DFT results

compound  symmetry  functional  remark  highest optical phonon frequency at Γ [cm^-1]  measured
sodium hexafluorophosphate  P6₃22, #182  r2SCAN+rVV10  without LO-TO splitting  881  -
Li2AlTeI3  Cm  r2SCAN+rVV10  without LO-TO splitting  372  -
BAsO₃  R3c, #161  DFT (r2SCAN)  without LO-TO splitting  1224  -
AgTaO3  P-1  DFT (r2SCAN)  without LO-TO splitting  810  -
MoB₂O₆  Cm, #8  r2SCAN+rVV10  without LO-TO splitting  1365  -
anti-Ruddlesden-Popper Ca₄P₂O  -  r2SCAN+rVV10  without LO-TO splitting  471  -
KAcO2  I41/amd  DFT (r2SCAN)  without LO-TO splitting  382  -
NaTl2BiF6  Fm-3m  DFT (r2SCAN)  without LO-TO splitting  480  -
PdSnS  Pca2₁, #29  r2SCAN+rVV10  without LO-TO splitting  322  -
ZrVO₃(PO₄)  P3̄, #147  DFT (PBEsol)  without LO-TO splitting  1129  -
In₆WO₁₂  R3̄, #148  DFT (r2SCAN)  without LO-TO splitting  819  -
bismuth sulfide  R3̄m, #166  r2SCAN+rVV10  without LO-TO splitting  269  -
KNa₂BN₂  I4/mmm, #139  DFT (r2SCAN)  without LO-TO splitting  1690  -
sodium tantalate  R3m, #160  r2SCAN+rVV10  without LO-TO splitting  616  -
strontium lanthanum aluminate  I4mm, #107  DFT (r2SCAN)  without LO-TO splitting  659  -
NaBe4P3  Cmcm  r2SCAN+rVV10  without LO-TO splitting  629  -
BBO  C2, #5  r2SCAN+rVV10  without LO-TO splitting  1465  -
half-Heusler ZrRhSb  -  r2SCAN+rVV10  without LO-TO splitting  211  -
lanthanum metaphosphate  P2₁/c, #14  DFT (r2SCAN)  without LO-TO splitting  1347  -
TlAgSe  F-43m  r2SCAN+rVV10  without LO-TO splitting  93  -
demicheleite-(I) (BiSI)  Pnma  r2SCAN+rVV10  without LO-TO splitting  295  BiSI (Pnma): highest zone-centre phonon 284 cm⁻¹ (film, Raman)
RbBeAs  C2/m, #12  hybrid DFT (HSE06)  without LO-TO splitting  643  -
Li2MgBr4  I-42m  r2SCAN+rVV10  without LO-TO splitting  353  -
KLi₂PS₄  I4̄2m, #121  DFT (r2SCAN)  without LO-TO splitting  540  -